Simulation summary

Within Boltzmann equation in r²SCAN+rVV10, with S's mass set to 79, sulvanite Cu$_3$S$_4$V (temperature: 300, grain: 50, mass of: S, mass: 79.0) is found to have a share of the lattice thermal conductivity that is tunnelling between modes at 300 K by the Boltzmann equation in r2SCAN, with one element's mass changed of 1.07 %, a share of the heat-carrying phonons' scattering that is by four-phonon collisions at 300 K by the Boltzmann equation in r2SCAN, with one element's mass changed of 11.4 %, a free path beyond which half of the heat is carried at 300 K by the Boltzmann equation in r2SCAN, with one element's mass changed of 104.6 nm, a lattice thermal conductivity along a at 300 K by the Boltzmann equation in r2SCAN, with one element's mass changed of 8.23 W/(m K), a lattice thermal conductivity along b at 300 K by the Boltzmann equation in r2SCAN, with one element's mass changed of 8.23 W/(m K) and a lattice thermal conductivity along c at 300 K by the Boltzmann equation in r2SCAN, with one element's mass changed of 8.23 W/(m K).

Within GGA-PBEsol, the (41$\bar{5}$0) surface of AlNb$_6$Ti in R$\bar{3}$m is found to have a surface energy of 2.43 J/m2.

Within Boltzmann equation in r²SCAN, Tm6SeO12 in R-3 is found to have a share of the lattice thermal conductivity that is tunnelling between modes at 300 K by the Boltzmann equation in r2SCAN of 6.00 %, a ratio of the best direction's lattice thermal conductivity to the worst's at 300 K by the Boltzmann equation in r2SCAN of 1.14, a lattice thermal conductivity in its worst direction at 300 K by the Boltzmann equation in r2SCAN of 5.45 W/(m K), a mean width of the phonons, as a share of their frequency, at 300 K by the Boltzmann equation in r2SCAN of 1.70 % and a mean lattice thermal conductivity in r2SCAN at 300 K of 5.71 W/(m K).

Ca$_2$N$_4$Y$_3$ in R$\bar{3}$m was studied in GGA-PBEsol, where its net moment equals 0.00 μB/atom.

Within r²SCAN, In$_3$Se$_4$Sn in Pm$\bar{3}$m is found to have a net moment of 0.00 μB/atom.

In$_3$Pd$_3$Pt$_2$ in Cmmm was studied in r²SCAN, from the Fermi surface, where its mean plasma frequency equals 4.54 eV.

Within Ziman's formula (on r²SCAN's electron-phonon coupling, with PBEsol's spin-orbit correction), AuRbZn in P$\bar{3}$m1 (spin-orbit: if heavy) is found to have a rise of the phonon-limited resistivity with temperature at 300 K in r2SCAN, with any correction for spin-orbit coupling of 0.341 % per K.

actinium oxide in C2/m was studied in GGA-PBEsol, where its density equals 9.24 g/cm³ and its energy above competing phases equals 30 meV/atom. Experiment gives Ac2O3 (P-3m1) a density of 9.19 g/cm³ (printed as specific gravity).

CuFeSSe in Pmm2 (temperature: 300) was studied in Boltzmann equation in r²SCAN (remark: without scattering by spins), where its mean lattice thermal conductivity at 300 K by the Boltzmann equation in r2SCAN equals 8.91 W/(m K), its lattice thermal conductivity in its worst direction at 300 K by the Boltzmann equation in r2SCAN equals 7.37 W/(m K) and its ratio of the best direction's lattice thermal conductivity to the worst's at 300 K by the Boltzmann equation in r2SCAN equals 1.35.

MoO2F in P63/m was studied in r²SCAN+U, where its volume equals 15.7 Å³/atom.

BiCaSe$_3$Y$_3$ in Pm$\bar{3}$m was studied in r²SCAN+rVV10, where its width of the clear window above the lowest plasmon equals 0.00 eV, its width of the hyperbolic range of photon energy equals 0.00 eV, its chroma C* equals 16, its lightness L* equals 44, its redness a* equals -3 and its yellowness b* equals -16.

Within r²SCANh, Ga$_2$LiPS$_2$ in Cmc2$_1$ (remark: without LO-TO splitting) is found to have a top optical phonon of 411 cm-1.

Within r²SCAN, BIrO$_3$ in R$\bar{3}$c (temperature: 300) is found to have a lattice thermal conductivity in its best direction at 300 K by the Boltzmann equation in r2SCAN of 75.89 W/(m K), a mean lattice thermal conductivity with one isotope of each element at 300 K by the Boltzmann equation in r2SCAN of 74.69 W/(m K), a share of the heat-carrying phonons' scattering that is by four-phonon collisions at 300 K by the Boltzmann equation in r2SCAN of 2.9 %, a free path beyond which half of the heat is carried at 300 K by the Boltzmann equation in r2SCAN of 168.2 nm, a lattice thermal conductivity along a at 300 K by the Boltzmann equation in r2SCAN of 75.89 W/(m K) and a lattice thermal conductivity along b at 300 K by the Boltzmann equation in r2SCAN of 75.89 W/(m K).

Within r²SCAN, Cd$_4$Li$_5$Sb$_3$Sn in P$\bar{4}$2m is found to have a shear modulus of 26 GPa and a Young's modulus of 64 GPa.

Within GGA-PBEsol, InReSc$_2$Ti$_2$ in P4/mmm is found to have a calculated band gap of 0.00 eV.

half-Heusler GeIrNb was studied in r²SCAN, where its volume equals 17.9 Å³/atom. When GeIrNb (Pnma) is measured, the volume is 15.52 Å³/atom (diffraction).

Within r²SCAN, Rb$_2$Sn$_2$Te$_3$ in I2$_1$3 is found to have a net moment of 0.00 μB/atom.

BiPt$_5$Se$_3$ in Pc was studied in r²SCAN, intrinsic part, bands filled at 300 K, where its spin Hall conductivity in r2SCAN equals 176 ħ/e S/cm and its spin Hall conductivity in r2SCAN with the spin along its own flow equals 458 ħ/e S/cm.

HfMo$_4$Nb$_7$ in P$\bar{3}$m1 was studied in GGA-PBEsol, where its net moment equals 0.00 μB/atom.

Sc$_7$Se$_6$Te$_8$Y$_6$ in R$\bar{3}$ was studied in r²SCAN, where its net moment equals 0.00 μB/atom.

Al5Nb3O12 in P-3c1 (gap: HSE06, wavelength: 589, thickness: 500) was studied in r²SCAN, where its calculated Kane energy of the transition across the least direct gap equals 0.52 eV.

Within r²SCAN, Nd2PdPtO5 in P41 is found to have a volume of 13.6 Å³/atom.

tetragonal TiCu5AgBe3 in P4mm, tetragonal was studied in r²SCAN (remark: the magnetic order is undecided), where its largest atomic moment equals 0.61 μB, its magnetisation equals 0.08 T, its size of the spin polarisation at Fermi level equals 4 % and its lead of parallel spins over the best other order equals 1 meV per magnetic atom.

Within r²SCAN+rVV10, Sb4As2Te3 in P-3m1 is found to have a volume of 28.8 Å³/atom.